At the r²SCAN level, the (100) surface of NaCuSe in P4/nmm (8.1 Å film) shows a VBM depth below vacuum of 3.5 eV.
At the r2SCAN+rVV10 level, a slab model of the (001) surface of palladium monogermanide (thickness ~10 Å, Si replacing the outermost Ge atoms) (remark: doubtful) shows a density of states within about 0.2 eV of the Fermi energy of 0.538 states/eV per atom.
At the revPBE level, the (100) surface plane of monoclinic zirconium titanate in C2/m (15.2 Å thick film) shows a VBM depth below vacuum of 5.5 eV.
According to PBE, the (001) surface plane of orthorhombic V₂B₃ in Cmcm (7.5 Å thick film) has a surface energy γ of 3.6 J/m^2.
At the PET-MAD-S 1.6 (machine-learned potential) level, rorisite (CaFCl) in P4/nmm shows an elastic stiffness coefficient c44 of 33.77 GPa, a ν (Hill average) of 0.282, a polycrystalline P-wave velocity of 5.294 km/s, a S-wave velocity of the polycrystalline material of 2.916 km/s and a Debye temperature (elastic) of 375.0 K.
At the PBE level, rhombohedral Au₂InSnSb₂ in R3m shows an average volume per atom of 26 Å³/atom.
At the HSE06 level, zincblende silicon carbide shows a computed bandgap of 2.2 eV. As measured, SiC (F-43m) has a band gap of 2.2 eV (3C, bulk).
According to MACE-MPA-0 (machine-learned potential), orthorhombic ZrTiSi₄ in Amm2 has an average volume per atom of 16 Å³/atom.
According to LDA, Si4GeC3 in P-43m (remark: doubtful) has a density of states within about 0.4 eV of the Fermi energy of 0.097 states/eV per atom.
According to PBE, LuYIr6B4 in P6/mmm has a unit-cell edge length a of 5.423 Å, a c of 6.344 Å, a theoretical density of 15.01 g/cc, a mean nearest-neighbor separation of 2.376 Å and a mean B–neighbor distance (6 nearest neighbors) of 2.229 Å.
According to LDA, trigonal SnGe₆Pb in P3m1 has a unit-cell edge length a of 4.147 Å and a c of 13.71 Å.
According to PBE+D3(BJ), alpha-lead(II) oxide has a bulk elastic modulus of 29 GPa. Measurements on PbO (P4/nmm) find a bulk modulus of 23.1 GPa (powder, high-pressure X-ray diffraction).